First-principles data

Ge3C2 in Cm, No. 8
functional: DFT-PBE
theoretical band gap: 0.00 eV

ordered AlSe0.5S0.5 in R3m, No. 160
functional: DFT (LDA)
theoretical band gap: 1.11 eV

WTaS2Se2 in P3m1, No. 156, V_Ta×, relative to the pure elements, supercell of 24 atoms
functional: rVV10
energy of formation: 3.72 eV

MoSSe in P3m1, No. 156
functional: HSE06@PBE
theoretical max. energy gap near EF: 1.021 eV
theoretical E_gap (HOMO-LUMO): 1.021 eV
lab value: MoSSe (P3m1): band gap = 1.96 eV (film, 1 layer, 13 K, scanning tunnelling spectroscopy)

α-Fe, (111)-oriented surface, 4.8 Å thin film
functional: DFT-PBEsol
electronic DOS in a window of about ±0.2 eV centered on the Fermi energy: 1.383 states/eV per atom
spin polarization P close to the Fermi level: -12.80 %
max. atomic spin moment ms: 2.795 Bohr magnetons

alpha-ZrSi in Pnma, (010) surface, 7.6 Å film
functional: DFT-PBEsol
workfunction: 3.63 eV

rock-salt YSb, (001)-oriented surface, 18.6 Å thin film
functional: WC
remark: doubtful: it includes the strain energy of another functional's geometry
surface energy σ: 0.65 J/m²

CdBeSSe in R3m, No. 160, (11-20)-oriented surface, 3.9 Å thin film
functional: DFT-PBEsol
mean NN distance: 2.156 Å
height difference between the highest and lowest nuclei in the film: 2.503 Å
min. internuclear distance: 2.010 Å

ordered CuIn0.5Al0.5O2 in P-3m1, No. 164
functional: DFT-PBE
length of lattice vector a: 3.110 Å
c: 11.64 Å
density: 5.668 g/cm^3
mean NN distance: 1.916 Å
min. internuclear distance: 1.858 Å

Al4Ag3 in R3m, No. 160
functional: EAM (force field)
remark: doubtful: it relaxed to a cell whose proportions differ from the given one's by over 8%
bulk elastic modulus: 97 GPa

ordered ZnS0.5Se0.5 in P3m1, No. 156, (11-20)-oriented surface, 3.9 Å thin film
functional: GLLB-SC
theoretical band gap: 5.02 eV

ordered W0.5Mo0.5S2 in R3m, No. 160
functional: optB86b-vdW
theoretical max. energy gap near EF: 0.799 eV
theoretical E_gap (HOMO-LUMO): 0.799 eV
lab value: W0.5Mo0.5S2 (R3m): optical gap = 1.87 eV (nanostructure, 1 layer, 295 K, reflectance contrast)

zinc-blende CdTe, (110)-oriented surface, 11.7 Å thin film
functional: LAK
electron affinity χ: 3.81 eV
lab value: CdTe (F-43m): electron affinity = 4.28 eV

zinc-blende InSb in F-43m, (110) surface, 9.4 Å film
functional: DFT-PBE
surface energy σ: 0.35 J/m²

GeBrI in P3m1, No. 156, V_I×, supercell size: 27 atoms
functional: DFT-r2SCAN
total magnetic moment per cell: 1 Bohr magnetons
max. atomic spin moment ms: 0.104 Bohr magnetons

WNb2CN2 in Amm2, No. 38, (010)-oriented surface, 5.9 Å thin film
functional: DFT-PBEsol
electronic DOS in a window of about ±0.2 eV centered on the Fermi energy: 0.522 states/eV per atom

Pb2LaNbS5O in Pmm2
functional: DFT-PBE
CBM effective mass: 0.39 m0

In3Ag4Au in P-6m2, No. 187, Cd_In (next to 12 In), substituted fraction x = 1/12
functional: PBE+D4
remark: doubtful: it includes the strain energy of another functional's geometry
substitution energy: -0.03 eV

scheelite SrWO4 in I41/a, (001) surface, 8.9 Å film
functional: DFT-r2SCAN
theoretical band gap: 4.82 eV

halite (NaCl), (110)-oriented surface, 4.0 Å thin film
functional: HSE06@PBE
VBM depth below vacuum: 7.53 eV
lab value: NaCl (Fm-3m): ionisation energy = 8.54 eV (photoelectric threshold)

ordered Sn0.25Si0.75 in P-4m2, No. 115, V_Si× (next to 2 Si and 2 Sn), supercell size: 32 atoms
functional: DFT-PBEsol
remark: doubtful
total magnetic moment per cell: 0.496 Bohr magnetons
max. atomic spin moment ms: 0.040 Bohr magnetons

Ca2N in R-3m, No. 166, (10-11)-oriented surface, 9.1 Å thin film
functional: DFT-r2SCAN
electronic DOS in a window of about ±0.2 eV centered on the Fermi energy: 0.348 states/eV per atom

Be5Au in F-43m, Si substituting for Be (6-fold site), 20% Si
functional: DFT-PBE
electronic DOS in a window of about ±0.4 eV centered on the Fermi energy: 0.271 states/eV per atom

ordered In0.25Ga0.75N in Cm, No. 8
functional: GFN1-xTB (tight binding)
volume: 13.9 Å^3/atom